Simulation summary

| formula | symmetry | case | theory | remark | result | measured |
|---|---|---|---|---|---|---|
| Hf3TiN4 | Pm-3m, no. 221 | neutral N vacancy (V(N)) (next to 4 Hf and 2 Ti), 32-atom cell, μ_i = μ_i(pure element) | PBEsol | doubtful: it includes the strain energy of another functional's geometry | E_form 3.53 eV | - |
| chromous fluoride (CrF2) | P21/c, no. 14 | (001) slab, thickness t = 7.1 Å | PBEsol | - | maximum site-projected spin moment 3.063 Bohr magnetons | - |
| NiZnSn2 | P-3m1, no. 164 | - | PBEsol | - | elastic constant C13 52.33 GPa; elastic constant C33 161.5 GPa; elastic constant C44 47.00 GPa | - |
| Sr3ZrTi2O9 | P-3, no. 147 | - | PBEsol | - | lattice constant a 5.602 Å; unit-cell parameter c 6.885 Å | - |
| Sc2AlN3 | - | thin film exposing the (10-10) face, approximately 8 Å thick, {211} in cubic notation, with yttrium replacing the outermost scandium | r2SCAN+rVV10 | - | conduction band minimum below the vacuum level 2.52 eV | - |
| tantalum(III) nitride (TaN) | - | thin film exposing the (10-10) face, about 8 Å thick, with niobium in place of the outermost tantalum | PBE | - | workfunction 3.61 eV | - |
| AuAg3 | P63/mmc | Pd substituting for Au, 1 in 6 | PBEsol | doubtful | average DOS within approximately ±0.4 eV of the Fermi level 0.249 states/eV per atom | - |
| TaNbS2F4 | P4/mmm, no. 123 | neutral Nb vacancy (V(Nb)), 32-atom cell, μ_i = μ_i(pure element) | LDA | doubtful: it includes the strain energy of another functional's geometry | E_form 2.40 eV | - |
| Pb4S2SeTe | R3m, no. 160 | at a (0001) biaxial strain of -2% | B3LYP | - | calculated largest spacing between adjacent energy levels near the Fermi level 1.147 eV; calculated ε(lowest unoccupied) − ε(highest occupied) 1.147 eV | - |
| Na4H3F | P4/mmm, no. 123 | (110) slab, thickness t = 4.7 Å | PBEsol+D3(BJ) | - | conduction band minimum below the vacuum level 0.95 eV | - |
| zinc metasilicate (ZnSiO3) | R32, no. 155 | neutral Si vacancy (V(Si)), supercell of 40 atoms | PBE | - | mean outward displacement of first-shell atoms from the defect site 0.246 Å; largest host-atom relaxation distance 0.329 Å | - |
| C54 titanium disilicide | - | (001) slab, thickness t = 8.5 Å | LDA | - | average DOS within approximately ±0.2 eV of the Fermi level 0.734 states/eV per atom | - |
| AlIn3N4 | Pm-3m | - | LAK | doubtful: it includes the strain energy of another functional's geometry | energy relative to the composition-weighted average of AlN and InN in their Fm-3m forms 224.1 meV atom⁻¹ | - |
| TiC2O6 | C222, no. 21 | - | PBE | - | mean C–neighbor distance (4 nearest neighbors) 1.398 Å | - |
| Li4NCl | R-3m, no. 166 | - | PBEsol | - | lattice constant a 3.612 Å; unit-cell parameter c 19.63 Å; density 1.734 g/cm³; average nearest-neighbour interatomic distance 2.067 Å; min. internuclear distance 1.903 Å | a = 3.661, c = 19.743 Å (powder X-ray diffraction) |
| ditantalum pentoxide (Ta2O5) | Pmmn, no. 59 | - | PBEsol | - | volume 13.8 Å3/atom | Ta2O5 (Pmmm): volume = 12.73 Å³/atom (diffraction) |
| LiSbTe2 | P-421m | (100) surface, 14.6 Å film | r2SCAN | - | E_vac − E_VBM 4.98 eV | - |
| SrIn2P2 | P63/mmc, no. 194 | substitutional Ba impurity at the Sr site (Ba(Sr)), substitution level 1/6 | HSE06@PBE | - | calculated largest spacing between adjacent energy levels near the Fermi level 0.742 eV; calculated ε(lowest unoccupied) − ε(highest occupied) 0.742 eV | - |
| HfTi2MoN4 | P3m1, no. 156 | - | PBE | - | lattice constant a 2.971 Å; unit-cell parameter c 10.73 Å | - |
| delta-WN | P-6m2 | (11-20) surface, 5.7 Å film | LDA | - | workfunction 4.71 eV | WN (phase not stated): work function = 5 eV |
| TiSnS4 | Imma, no. 74 | (110) slab, thickness t = 10.0 Å | HSE03 | - | calculated E_g (direct) 1.488 eV | - |
| nickel trialuminide (NiAl3) | Cmmm, no. 65 | neutral Al vacancy (V(Al)) (next to 8 Al and 4 Ni), supercell of 32 atoms | AM05 | - | average DOS within approximately ±0.4 eV of the Fermi level 0.400 states/eV per atom | - |
| SnSi5 | Imm2, no. 44 | (010) slab, slab thickness 11.9 Å, H-passivated | WC | - | E_vac − E_VBM 4.20 eV | - |
| WVS2Te2 | P-6m2, no. 187 | substitutional Nb impurity at the vanadium site (Nb(V)), substitution level 1/4 | PBE+D3(BJ) | - | total magnetization of the cell 0.024 Bohr magnetons; maximum site-projected spin moment 0.005 Bohr magnetons | - |
| HgCdSTe | R3m, no. 160 | (11-20) slab, thickness t = 8.9 Å | PBE | - | E_vac − E_VBM 5.40 eV | - |
| HfPt2Se6 | C2/m | - | PBE | - | calculated E_g (direct) 0.674 eV | - |
| Co3Ag | Pmmn, no. 59 | - | PBE | - | average DOS within approximately ±0.2 eV of the Fermi level 1.064 states/eV per atom; spin polarisation near the Fermi level -73.02 %; maximum site-projected spin moment 1.722 Bohr magnetons | - |
| RbLiO | P63/mmc, no. 194 | (11-20) slab, thickness t = 6.8 Å | PBE+D3(BJ) | - | calculated bandgap energy 0.92 eV | - |
| monoclinic NbTe2 | C2/m | - | rev-vdW-DF2 | - | average DOS within approximately ±0.2 eV of the Fermi level 0.397 states/eV per atom | - |
| Si3Ge2Sn | P3m1, no. 156 | - | SevenNet-l3i5 (machine-learned potential) | - | volume 23.7 Å3/atom | - |
| manganous sulfide (MnS) | I-4m2, no. 119 | neutral interstitial N (N(i)), supercell of 32 atoms | r2SCAN | - | largest host-atom relaxation distance 0.489 Å | - |
| NbMoSe3Te | P3m1, no. 156 | substitutional Sc impurity at the Nb site (Sc(Nb)), substitution level 1/4 | r2SCAN+rVV10 | - | lattice constant a 3.460 Å; unit-cell parameter c 13.30 Å; avg. dopant–NN distance (6 neighbors) 2.748 Å; ΔV_atom/V_atom 1.466 % | - |